compound; symmetry; system; observed; method; result
ordered Ba₀.₅Sr₀.₅TiO₃; Fm3̄m; (001)-plane biaxial strain: -4.5%; -; GGA-PBE; "density ρ 5.788 g/cm^3; average nearest-neighbor distance 2.093 angstrom; shortest Sr–neighbor distance in the first coordination shell 2.691 angstrom; first-shell Sr bond distance (max.) 2.807 angstrom; out-of-plane strain normal to (001) 3.589 %"
monoclinic MgWO₄; -; -; density = 6.89 g/cm³, a = 4.688 Å (single crystal, 293 K, single-crystal X-ray diffraction, on the paper's own axes); GGA-PBE; "density ρ 6.666 g/cm^3; average nearest-neighbor distance 1.894 angstrom; lattice parameter a 4.733 angstrom; unit cell dimension b 5.752 angstrom; cell parameter along the c axis 4.981 angstrom; lattice angle β of the conventional cell 90.67 deg"